Calculated properties

crystal; space group; system; experimental value; method; remark; result
HfGeO₄ (hafnium germanate); No. 30; -; -; MACE-MPA-0 (machine-learned potential); "doubtful: it relaxed to a cell whose proportions differ from the given one's by over 8%; without LO-TO splitting"; highest zone-center phonon 757 cm-1
HfTe₅ (hafnium pentatelluride); No. 63; +2% (010) biaxial strain; unstrained HfTe5 (Cmcm): band gap 0.01 eV (single crystal, 4.2 K, magneto-infrared Landau level spectroscopy); HSEsol; doubtful: the step to a band edge, which was taken from another method's bands, may not hold here; theoretical band gap 0.0 eV
Pb₂MoWO₈ (lead molybdenum tungsten oxide); No. 82; -; -; DFT-PBE; -; theoretical band gap 2.9 eV
GaBP₂; No. 160; +1% strain along [0001], no Poisson relaxation; -; rSCAN; -; "energy relative to the unstrained cell 1.358 meV/atom; uniaxial stress, positive in tension 2.864 GPa"
EuPbSeTe; No. 160; +1.5% (0001) biaxial strain; -; DFT-PBEsol; -; "largest spin moment on one atom 6.614 μB; energy relative to the unstrained cell 2.221 meV/atom; mean in-plane stress, positive in tension 0.831 GPa"
RbLaS₂ (rubidium lanthanum sulfide); No. 166; +1.6% strain along [0001], no Poisson relaxation; RbLaS2 (R-3m): optical gap 3.84 eV (at room temperature, from photoluminescence excitation spectra, on an Eu-doped single crystal); PBE+D3(BJ); -; theoretical band gap 2.4 eV
ordered PbS₀.₅Se₀.₅; -; two-dimensional crystal; -; DFT-r2SCAN; -; electron affinity 2.7 eV
PbTe; -; sheet; -; HSE06@PBE; -; ionization potential 4.6 eV
AuNaTe₄ (gold sodium telluride); No. 13; -; -; PET-MAD-S 1.6 (machine-learned potential); doubtful: it relaxed to a cell whose proportions differ from the given one's by over 8%; bulk modulus 17 GPa
ordered Hf₀.₅Ti₀.₅O₂; No. 11; -2.4% (010) biaxial strain; Hf0.5Ti0.5O2 (orthorhombic, Pbcn): optical gap 3.42 eV (film, annealed, indirect allowed transition, XPS Hf:Ti 0.38:0.62, optical absorption); DFT-PBE; -; theoretical band gap 3.2 eV
intermetallic Al₃Zn; No. 221; -; -; PET-OMat-S (machine-learned potential); -; volume 16 Å³/atom
AsNbTe₄; -; two-dimensional crystal; -; DFT-PBE; doubtful; work function 4.6 eV
cubic BaTiO3; Pm-3m; -; volume 12.86 Å³/atom (diffraction); MACE-MPA-0 (machine-learned potential); -; volume 13 Å³/atom
Ni₃SeO₆; No. 146; -; -; DFT-PBEsol; not the ground state; "lattice constant a 4.972 Å; lattice constant c 13.42 Å; density 6.085 g/cm³; mean distance to the nearest neighbour 1.909 Å"
CsLiCoF₄ (cesium lithium cobalt fluoride); No. 123; at 1.5 gigapascals; -; r2SCAN+rVV10; -; largest spin moment on one atom 2.513 μB
α-tin monoxide; -; -; -; PBE+D3(BJ); without LO-TO splitting; highest zone-center phonon 454 cm-1
Co2Au2In3Al3; Pm; -2.4% biaxial strain in the (001) plane; -; MACE-MPA-0 (machine-learned potential); -; "energy relative to the unstrained cell 10.56 meV/atom; mean in-plane stress, positive in tension -3.903 GPa"
1T-tin diselenide; No. 164; -1% (0001) biaxial strain; -; vdW-DF; -; "energy relative to the unstrained cell 1.778 meV/atom; mean in-plane stress, positive in tension -0.955 GPa"
TaSbS5; I4mm; -; -; SevenNet-0 (machine-learned potential); "doubtful: it relaxed to a cell whose proportions differ from the given one's by over 8%; without LO-TO splitting"; highest zone-center phonon 551 cm-1
double perovskite Ba₂CoMoO₆; -; +2% (001) biaxial strain; -; DFT-r2SCAN; -; magnetic moment 0.3 μB/atom
TiMo3S6Se2; -; sheet, +1% biaxial strain in its plane; -; DFT-HSE06; doubtful: the step to a band edge, which was taken from another method's bands, may not hold here; ionization potential 6.2 eV
ordered LaCl₁.₅Br₁.₅; No. 6; [010], [001] shear strain component = +5.4%; -; DFT-PBE; -; "hole mass (harmonic mean over directions) 0.996 m_e; energy relative to the unstrained cell 5.767 meV/atom; shear stress 1.141 GPa"
cristobalite-type boron arsenate; -; +1% (110) biaxial strain; -; revPBE+D3(BJ); -; theoretical smallest direct gap 5.114 eV
ZrTe₂ (zirconium ditelluride); No. 164; +0.75% (0001) biaxial strain; "unstrained ZrTe2 (P-3m1): density 6.38 g/cm³; unstrained ZrTe2 (hexagonal, P-3m1): a = 3.952, c = 6.66 Å"; PBE+D3(BJ); -; "lattice constant a 3.905 Å; lattice constant c 6.515 Å; density 6.688 g/cm³; mean distance to the nearest neighbour 2.892 Å; shortest distance from Te to its first shell of neighbours 2.892 Å; longest distance from Te to its first shell of neighbours 2.892 Å"